DFT results

r2SCAN meta-GGA run on LaAlN2 (I-42d, #122) finished: D_calc = 5.71 g/cm3, energy relative to competing phases = 170 meV atom⁻¹, E_coh = 5.70 eV atom⁻¹
r2SCAN meta-GGA run on Os8Al4Ge3Si6 (C2/c, #15), (101) face (remark: may be polar) finished: γ_surf = 2.29 J m⁻²
r2SCAN meta-GGA run on Ca6Ta7N14 (R-3, #148) finished: transparency bandwidth above the lowest plasmon energy = 0.00 eV, hyperbolic window width ΔE = 0.28 eV, CIELAB chroma = 16, color coordinate L* = 52, a* (CIE 1976 L*a*b*) = -6, CIE b* = -15
r2SCAN meta-GGA run on AlBO3 (P21/c) finished: V/N = 7.7 Å³ per atom [experiment: AlBO3 (R-3c): volume 7.91 Å³/atom (diffraction)]
r2SCAN meta-GGA run on V6GeAs (Pm-3, #200) finished: D_calc = 7.15 g/cm3, energy relative to competing phases = -5 meV atom⁻¹, E_coh = 4.79 eV atom⁻¹, N(EF) = 0.98 per eV per atom
r2SCAN meta-GGA run on FeCoSi4 (Cmce, #64) finished: calculated VBM–CBM gap = 0.00 eV
Boltzmann equation in PET-MAD, on a structure that the potential relaxed and DFT didn't, with Si's mass set to 72.6 run on TiTaIrPtSi2 (Pmm2), temperature: 300, mass of: Si, mass: 72.6 finished: wave-like tunneling fraction of κL at 300 K from the Boltzmann transport equation with a machine learning potential and one element's atomic mass altered = 0.23 %, four-phonon scattering fraction for heat-carrying phonons at 300 K (BTE, MLIP, one element's mass changed) = 2.5 %, Λ50 at 300 K (phonon BTE, MLIP, mass of one element changed) = 114.8 nm, phonon BTE thermal conductivity in the a direction at 300 K from an ML potential with a modified mass for one atomic species = 23.90 W/(m·K), BTE-calculated LTC along the b axis at 300 K using a machine-learned force field with one element assigned a different mass = 24.18 W/(m·K), MLIP-based κph parallel to c at 300 K from the Peierls–Boltzmann equation, with one element assigned a different atomic mass = 20.75 W/(m·K)
r2SCAN meta-GGA run on Y2ReO5 (I4/m, #87) finished: G-modulus = 70 GPa, modulus of elasticity in tension = 185 GPa
r2SCAN meta-GGA run on Pt7Al3O6 (R-3m, #166), (10-17) face finished: γ_surf = 1.58 J m⁻²
r2SCAN meta-GGA run on BeZnSn2As4 (I-4, #82) finished: D_calc = 5.35 g/cm3, energy relative to competing phases = 5 meV atom⁻¹, E_coh = 3.14 eV atom⁻¹
r²SCAN+rVV10 run on FrPbAt3 (R-3c, #167), (0001) face finished: γ_surf = 0.20 J m⁻²
r2SCAN meta-GGA run on Ta3W (Pm-3n, #223) finished: G-modulus = 32 GPa, modulus of elasticity in tension = 93 GPa